Calculated properties

Within r2SCAN+SOC, Ga3 In3 P1 Sb5 [Cm, No. 8] is found to have an E_form of -0.25 eV/atom.

Au1 Pd3 Sb6 Sn2 [R-3, No. 148] was studied in optB86b-vdW, where its D(E) averaged from about 0.4 eV below to about 0.4 eV above EF equals 0.450 states/eV per atom.

The (100) surface plane of Co1 Ge2 Ni1 Sc1 [I-4m2, No. 119] (7.6 Å slab) was studied in GGA-PBEsol, where its average distance from each atom to its closest neighbor equals 2.330 Å, its slab thickness between the outermost nuclei equals 6.266 Å and its shortest interatomic distance equals 2.219 Å.

Within HSE, a Cd-on-Mg substitution (CdMg) in Ag1 Ga1 Mg1 Pt1 [F-43m, No. 216] (1/8 substitution) (remark: doubtful) is found to have a D(E) averaged from about 0.4 eV below to about 0.4 eV above EF of 0.277 states/eV per atom.

Within GGA-PBEsol, barium nickelate (BaNiO3) [P63mc, No. 186] is found to have a unit cell dimension a of 5.587 Å, a cell parameter along the c axis of 4.792 Å, a density ρ of 6.256 g/cm³, an average distance from each atom to its closest neighbor of 2.054 Å and a shortest interatomic distance of 1.866 Å. Measurements on it find a = 5.631, c = 4.808 Å (diffraction).

Within r²SCAN, the (010) surface plane of O4 V1 W1 [Pmn21, No. 31] (9.4 Å slab) is found to have a surface energy γ of 1.12 J/m^2.

Ag2 Au2 Sr1 [I4/mmm, No. 139] was studied in GGA-PBEsol, where its atomic volume equals 21.8 Å³ per atom.

Within HSE, the (010) surface plane of As4 B1 Ga2 In1 [Cm, No. 8] (5.9 Å slab) is found to have a theoretical band gap Eg of 0.63 eV.

The (11-20) surface plane of Mg2 Pd3 Sn2 [R3m, No. 160] (11.2 Å slab) was studied in GGA-PBEsol, where its surface energy γ equals 1.06 J/m^2.

A Cr-on-Mn substitution (Cr_Mn) in a sheet of Mn3 Te8 V1 (1/9 substitution) was studied in r²SCAN (remark: doubtful), where its net spin magnetisation per cell equals 30.78 Bohr magnetons.

Within HISS, the (10-10) surface plane of Co5 Pd1 [P-3m1, No. 164] (4.4 Å slab) (remark: doubtful: it includes the strain energy of another functional's geometry) is found to have a surface energy γ of 1.74 J/m^2.

Cu1 Ir4 La2 P3 [P-4m2, No. 115] was studied in GGA-PBEsol, where its D(E) averaged from about 0.4 eV below to about 0.4 eV above EF equals 0.425 states/eV per atom.

Hf substituting for Ti in Ti2PtCuAl2 [P-6m2] (1 in 16) was studied in HSEsol (remark: doubtful: the cells may differ in a second way, such as a distortion that only some of them made, so their differences needn't come from the stated change), where its D(E) averaged from about 0.4 eV below to about 0.4 eV above EF equals 0.417 states/eV per atom.

The neutral Zr vacancy (VZr) (site 2 of 2) in N6 Nb1 Ti3 Zr2 [Pm, No. 6] (24-atom supercell) was studied in rev-vdW-DF2, where its D(E) averaged from about 0.4 eV below to about 0.4 eV above EF equals 0.373 states/eV per atom.

Within HSE, the (110) surface plane of Mo2 Ta1 Ti1 [Cmcm, No. 63] (10.3 Å slab) is found to have a theoretical band gap Eg of 0.00 eV.

vysotskite (palladium(II) sulfide) was studied in r²SCAN, where its theoretical energy gap between occupied and unoccupied states equals 0.165 eV.

Within SevenNet-l3i5 (machine-learned potential), Ca1 Ga5 Pd1 Pt1 [Imm2, No. 44] is found to have a minimum optical phonon frequency ω_min at the Γ point (imaginary modes negative) of 12.93 cm^-1.

A Se-on-S substitution (SeS) in Cs1 Cu1 S1 [Cmcm, No. 63] (1/12 substitution) was studied in SOGGA (remark: doubtful: it includes the strain energy of another functional's geometry), where its substitutional energy equals 0.26 eV.

Within SCAN, PbGeO4 [Pnc2] (remark: doubtful: it includes the strain energy of another functional's geometry) is found to have a mixing enthalpy with respect to Pbcn PbO2 and Pbcn GeO2 of 78.78 meV per atom.

Within r²SCAN, the neutral Mg vacancy (VMg) in Al8 Mg1 Sr3 [R3m, No. 160] (48-atom supercell) is found to have an average displacement of first-nearest-neighbor atoms away from the defect site of 0.024 Å and a max. displacement of host atoms of 0.253 Å.

The (110) surface plane of Ag1 Bi1 Sr2 [Fm-3m, No. 225] (5.6 Å slab) was studied in HSE, where its ionization potential equals 2.96 eV.

The (100) surface plane of Hg5 Mn2 [P4/mbm, No. 127] (9.7 Å slab) was studied in PBEsol+DMFT, where its theoretical band gap Eg equals 0.00 eV.

MnRuBi4 [P2/m] was studied in vdW-DF-cx (remark: doubtful: it includes the strain energy of another functional's geometry), where its E_form equals 0.28 eV/atom.

A Cd-on-Zn substitution (CdZn) in Al6 Fe1 Zn2 [P31m, No. 157] (1/12 substitution) was studied in TM (remark: doubtful: it includes the strain energy of another functional's geometry), where its substitutional energy equals 0.70 eV.

Within rVV10, the neutral S vacancy (VS) (site 4 of 4) in Hf2 S8 Ta1 Zr1 [P2/m, No. 10] (24-atom supercell) is found to have a D(E) averaged from about 0.4 eV below to about 0.4 eV above EF of 0.309 states/eV per atom.

Within GGA-PBEsol, the (100) surface of ScBiO3 [Pnma] (8.8 Å film) is found to have a surface energy γ of 0.93 J/m^2.

Within AM05, the neutral Ag vacancy (VAg) (site 3 of 3) in Ag5 Pt7 [C2/m, No. 12] (36-atom supercell) is found to have a D(E) averaged from about 0.4 eV below to about 0.4 eV above EF of 0.718 states/eV per atom.

Ca2 Co2 Cu1 O5 [Amm2, No. 38] was studied in r²SCAN, where its atomic volume equals 11.8 Å³ per atom.

The (001) surface plane of Pb3 Se1 Te2 [P4/nmm, No. 129] (18.8 Å slab) was studied in GGA-PBEsol (remark: doubtful), where its surface energy γ equals 0.24 J/m^2.

An Au-on-Cu substitution (AuCu) (4-fold site) in Cu5 Mg1 O8 [I-4m2, No. 119] (1/10 substitution) was studied in PBEsol+DMFT (remark: not the ground state), where its long-time d-shell moment in the paramagnet (maximum over sites) equals 0.591 Bohr magnetons and its max. instantaneous d moment equals 1.028 Bohr magnetons.

Within GGA-PBEsol, a neutral I vacancy in BaTeI [C2/m] (30-atom cell, from the pure elements) is found to have a formation energy of 2.31 eV.

The (100) surface plane of Ag1 Cl6 In1 K1 [C2, No. 5] (3.5 Å slab) was studied in GGA-PBEsol, where its D(E) averaged from about 0.2 eV below to about 0.2 eV above EF equals 0.201 states/eV per atom.